Simulation summary

According to PBE, NbO2 [I41/a] (uniaxially strained by -2.4% along [001], zero transverse strain) (remark: doubtful: the gap is so narrow that the bands may be crossed or inverted) has a calculated minimum direct energy gap of 0.563 eV.
According to rVV10, a two-dimensional (2D) nanosheet of SnSb2Se2Te2 has a calculated minimum direct energy gap of 0.461 eV.
According to HSE06@PBE, PbCdSSe [P3m1] (remark: doubtful: the gap is so narrow that the bands may be crossed or inverted) has a calculated minimum direct energy gap of 0.273 eV.
At the LDA level, ScAl5N6 [P3m1] shows a calculated minimum direct energy gap of 2.950 eV.
At the GW (G₀W₀@PBE) level, AlN shows a calculated minimum direct energy gap of 5.652 eV. In experiments on it, the band gap is 6.2 eV (wurtzite, 300 K, direct).
At the LDA level, Ca2Br3I [P-6m2] shows a calculated minimum direct energy gap of 3.040 eV.
According to GW (G₀W₀@PBE), HfSiO4 [F-43m] has a calculated minimum direct energy gap of 7.052 eV.
At the PBE0@PBE level, Mg3N2O8 [P21/c] ([001] axis strained uniaxially by +1%) shows a calculated minimum direct energy gap of 7.918 eV.
At the PBE0@PBE level, InGaO3 [Cm] ([001] axis strained uniaxially by +3%) shows a calculated minimum direct energy gap of 3.463 eV. Experimentally, unstrained InGaO3 (β-Ga2O3 type, C2/m) has a band gap of 3.3 eV (approximate).
At the PBE+D2 level, stishovite (SiO2) [P42/mnm] (uniaxially strained by +3% along [100], zero transverse strain) shows a calculated minimum direct energy gap of 5.040 eV. When unstrained SiO2 (P42/mnm) is measured, the optical gap is 8.75 eV (single crystal, 290 K, optical absorption threshold).
According to r2SCAN+rVV10, MoSeS [C2/m] has a calculated minimum direct energy gap of 1.568 eV.
At the r2SCAN level, Cd2SnMgO4 [P4mm] (pressure: 10 GPa) shows a calculated minimum direct energy gap of 1.515 eV.
At the r2SCAN level, FeSi-type OsSi [P213] shows a calculated minimum direct energy gap of 0.670 eV. Measurements on it find a band gap of 0.34 eV (direct).
According to HSE06, Ba2Sc4HfZrO12 [Pm] has a calculated minimum direct energy gap of 5.286 eV.
According to PBE+D3(BJ), MgZnF4 [Cmmm] (sheared by +3% between the [010] and [001] axes) has a calculated minimum direct energy gap of 4.888 eV.
At the r2SCAN level, LiMnAs [P4/nmm] shows a calculated minimum direct energy gap of 1.255 eV.
At the LDA level, CaSnO3 [R-3] shows a calculated minimum direct energy gap of 2.988 eV.
At the HSE06@PBE level, SiGe5N8 [Pm] shows a calculated minimum direct energy gap of 3.841 eV.
At the PBEsol+D3(BJ) level, Ga2Al3Sb4As [Imm2] shows a calculated minimum direct energy gap of 0.427 eV.
According to r2SCAN+D3(BJ), LiCl [I4/mmm] has a calculated minimum direct energy gap of 6.745 eV. As measured, LiCl (Fm-3m) has an optical gap of 8.6 eV (lowest absorption peak).
At the GW (G₀W₀@PBE) level, zinc-blende ZnSe [F-43m] (+2% uniaxial strain along [111], other dimensions held) shows a calculated minimum direct energy gap of 2.215 eV. Experimentally, unstrained ZnSe (F-43m) has a band gap of 2.58 eV (298 K).
At the PBEsol0 level, Ba3ZrTi2O9 [P4/mmm] (ε_biax = -2.4% in the (001) plane) shows a calculated minimum direct energy gap of 4.132 eV.
According to PBE0, Sr2InVO6 [Fm-3m] (sheared by +2.25% between the [110] and [001] axes) has a calculated minimum direct energy gap of 3.921 eV.
At the HSE06@PBE level, InSbS3 [R3m] shows a calculated minimum direct energy gap of 1.166 eV.
According to HSEsol, InGaP2 [P-4m2] (with the lattice vectors of InAlP2) has a calculated minimum direct energy gap of 1.739 eV. Measurements on unstrained Ga0.5In0.5P (alloy, F-43m) find a band gap of 1.9 eV (298 K, direct, disordered, lattice-matched to GaAs, spectroscopic ellipsometry).
According to HSE06, beta-Si3N4 [P63/m] (-1.6% biaxial strain in the (0001) plane) has a calculated minimum direct energy gap of 5.822 eV. Experiment gives unstrained Si3N4 (c (cubic), Fd-3m) a band gap of 4.8 eV.
According to GW (G₀W₀@PBE), CsKTe [F-43m] has a calculated minimum direct energy gap of 3.714 eV.
At the vdW-DF-cx level, SnGeSe2 [R3m] shows a calculated minimum direct energy gap of 0.336 eV.
According to GLLB-SC, CdZn2Se3 [P3m1] has a calculated minimum direct energy gap of 1.651 eV.
According to GW (G₀W₀@PBE), rock-salt RbCl [Fm-3m] has a calculated minimum direct energy gap of 7.675 eV. As measured, it has a band gap of 8.3 eV.
According to rev-vdW-DF2, HBr [I4mm] has a calculated minimum direct energy gap of 3.934 eV.
At the vdW-DF level, Sc2In3AlN6 [P2/m] shows a calculated minimum direct energy gap of 0.986 eV.